Simulation summary

formula & space group & case & functional & remark & result & observed \\
\hline
MgSn4Te5 & C2/m & neutral Sn vacancy (site 1 of 2), 30-atom cell & r2SCAN meta-GGA & - & average outward displacement of the defect's nearest neighbors 0.019 angstrom; displacement d_max of the most displaced host atom 0.159 angstrom & - \\
(112̄0) BiAgSr surface & P6₃mc, no. 186 & 4.9 Å film & HSE06 hybrid DFT & - & calculated energy band gap 0.62 eV & - \\
Nb₃TaAsP₃ & Cm, no. 8 & neutral As-on-P antisite defect (AsP) (site 6 of 6), 32-atom cell, from the pure elements & DFT-LDA & doubtful: it includes the strain energy of another functional's geometry & E_f 0.71 eV & - \\
(110) Al₂GeTe surface & I4̄2d, no. 122 & 14.8 Å film & SCAN & - & calculated Eg^dir 0.932 eV & - \\
Ta₂HfSi₂ & P4/mbm, no. 127 & neutral vacancy on the Ta sublattice (VTa), 30-atom cell, from the pure elements & DFT-LDA & doubtful: it includes the strain energy of another functional's geometry & E_f 3.08 eV & - \\
HgBa₂O₂Br₂ & C2/m, no. 12 & - & r2SCAN+D4 & - & electron effective mass m* 0.54 m₀ & - \\
Sc5Sb4S & I4/mmm & - & DFT (PBEsol) & - & electronic density of states near the Fermi level (within about 0.2 eV) 0.275 states/eV per atom & - \\
HgBe₃Te₂S₂ & Cmm2, no. 35 & - & DFT-LDA & - & electron effective mass m* 0.15 m₀ & - \\
TiW₂SiC₄ & P3m1, no. 156 & - & DFT (PBEsol) & doubtful: the average over energy may be far from the value at the Fermi level itself, and can even change the other way & electronic density of states near the Fermi level (within about 0.4 eV) 0.409 states/eV per atom & - \\
SrS₂O₆ & R3, no. 146 & 2D sheet, 2 layers & N12-SX & - & valence band maximum below the vacuum level 9.14 eV & - \\
(100) monoclinic HfO₂ surface & P2₁/c, no. 14 & 10.0 Å film & HSE06 hybrid DFT & - & calculated Eg^dir 5.296 eV & bulk HfO2 (monoclinic, P21/c): smallest direct gap = 5.61 eV (powder, 300 K, diffuse reflectance) \\
TaB₂ & P3̄m1, no. 164 & Zn-for-Ta substitution (ZnTa), 1 in 18 & HSE06 hybrid DFT & - & electronic density of states near the Fermi level (within about 0.4 eV) 0.263 states/eV per atom & - \\
Al₃InPAs₃ & P3m1, no. 156 & N-for-P substitution (NP) (next to 3 Al and 1 In), 1 in 6 & M08-SO & - & calculated maximum gap around the Fermi energy 2.913 eV; calculated E_LUMO − E_HOMO 2.913 eV & - \\
CaHF & F-43m & - & HSE06 hybrid DFT & - & median photon energy of the optical transitions 10.69 eV; ΔH_mix relative to CaF₂ (Fm3̄m) and CaH₂ (Fm3̄m) 12.47 meV atom⁻¹ & - \\
In₂Se & C2/m, no. 12 & - & HSE06 hybrid DFT & doubtful: it includes the strain energy of another functional's geometry & ΔHf -0.32 eV per atom & - \\
ZnRh₆Ir & P4/mmm, no. 123 & neutral vacancy on the Zn sublattice (VZn), 32-atom cell & r2SCAN meta-GGA & - & average outward displacement of the defect's nearest neighbors -0.029 angstrom; displacement d_max of the most displaced host atom 0.029 angstrom & - \\
YNbO4 & I41/amd & - & SevenNet-0 (machine-learned potential) & - & GH 22.17 GPa; modulus of elasticity (Hill average) 62.70 GPa; C11 202.3 GPa; C12 80.79 GPa; C13 75.83 GPa; C33 220.5 GPa & - \\
MgCdZnTe3 & Imm2 & - & DFT (PBEsol) & without LO-TO splitting & highest phonon wavenumber at q = 0 (without LO–TO splitting) 274 cm^-1 & - \\
Al₂B₅N₇ & R3m, no. 160 & C-for-N substitution (CN) (site 4 of 7), 3.57% C & DFT (PBEsol) & doubtful & net spin magnetisation per cell 0.195 μB; max. atomic spin moment ms 0.025 μB & - \\
Si2Te & Cmcm & sheet, 2 layers & rVV10 & - & cleavage energy 0.43 J/m2 & - \\
Al₆Ni₃PtCo₂ & - & thin film exposing the (100) face, about 12 Å thick ({102} on the underlying tetragonal axes), with Ru for the outermost Co & HSE06 hybrid DFT & - & electronic density of states near the Fermi level (within about 0.2 eV) 0.280 states/eV per atom; spin polarization near EF -0.07 %; max. atomic spin moment ms 1.356 μB & - \\
La2RhPdGe4 & Pm & neutral La vacancy (next to 10 Ge, 4 Pd and 1 Rh), 32-atom cell & r2SCAN meta-GGA & - & electronic density of states near the Fermi level (within about 0.4 eV) 0.482 states/eV per atom & - \\
SrScP & - & (100) film, about 10 Å thick (on the ordered crystal's own axes), with Zr for the outermost Sc & HSE12s+SOC & - & electronic density of states near the Fermi level (within about 0.2 eV) 0.704 states/eV per atom & - \\
CoMn₂Mo & Fm3̄m, no. 225 & - & DFT (PBEsol) & doubtful & electronic density of states near the Fermi level (within about 0.4 eV) 0.671 states/eV per atom; spin polarization near EF 8.44 %; max. atomic spin moment ms 2.038 μB & - \\
AuBiAs & P213 & neutral Au-on-Bi antisite, 24-atom cell & OFR2 & - & electronic density of states near the Fermi level (within about 0.4 eV) 0.460 states/eV per atom & - \\
Bi4Sb2S2Te7 & P1 & sheet, 1 layer & rVV10 & - & calculated Eg^dir 1.086 eV & - \\
TaAlN2 & P3m1 & (11-20) surface, 6.2 Å film & DFT (PBEsol) & - & average nearest-neighbour interatomic distance 1.882 angstrom; film thickness measured between the outermost atomic centers 4.752 angstrom; shortest interatomic distance 1.808 angstrom & - \\
MoIr3 & P63/mmc & - & HSE06 hybrid DFT & - & electronic density of states near the Fermi level (within about 0.4 eV) 0.470 states/eV per atom & - \\
CaSeO₃ & P2₁/c, no. 14 & H-for-O substitution (HO) (site 2 of 3), 1 in 24 & SOGGA & - & net spin magnetisation per cell 1 μB; max. atomic spin moment ms 0.312 μB & - \\
RhAl₂₃O₃₆ & Cm, no. 8 & - & SCAN+rVV10 & - & calculated maximum gap around the Fermi energy 3.282 eV; calculated E_LUMO − E_HOMO 3.282 eV & - \\
Ca₂RbKAs₂ & P4mm, no. 99 & - & AM05 & - & calculated energy band gap 1.30 eV & - \\
Ir₂TaZrSi₂ & P2₁/m, no. 11 & Nb-for-Ta substitution (NbTa), 1 in 4 & DFT (PBEsol) & - & substitution energy -0.18 eV & - \\